## B1 scandium monoarsenide, under biaxial strain of +2% in the (001) plane
PET-OMAD-S (machine-learned potential) results
mean atomic volume: 20 A^3/atom
experiment: unstrained ScAs (Fm-3m): volume 20.39 Å³/atom (diffraction)

## Ba2NH (R-3m), -1% biaxial strain in the (0001) plane
PBEsol results
mean atomic volume: 23 A^3/atom
experiment: unstrained Ba2NH (R-3m): volume 23.97 Å³/atom (293 K, diffraction)

## ordered Zr₀.₇₅Ti₀.₂₅O₂ (C222)
PBE results
mean atomic volume: 14 A^3/atom

## TiTaW2 (P4mm)
PBEsol results
mean atomic volume: 16 A^3/atom

## 3R-copper aluminum dioxide
PET-OMAD-S (machine-learned potential) results
mean atomic volume: 10 A^3/atom
experiment: volume 10.04 Å³/atom (diffraction)

## delta-hafnium(III) nitride
BLYP results
mean atomic volume: 12 A^3/atom
experiment: volume 11.53 Å³/atom (diffraction)

## calcium dichloride (Fm3̄m)
RPBE results
mean atomic volume: 27 A^3/atom
experiment: CaCl2 (Pnnm): volume 28.09 Å³/atom (diffraction)

## B2 TiOs (Pm-3m)
PET-OMAD-S (machine-learned potential) results
mean atomic volume: 14 A^3/atom
experiment: volume 14.61 Å³/atom (diffraction)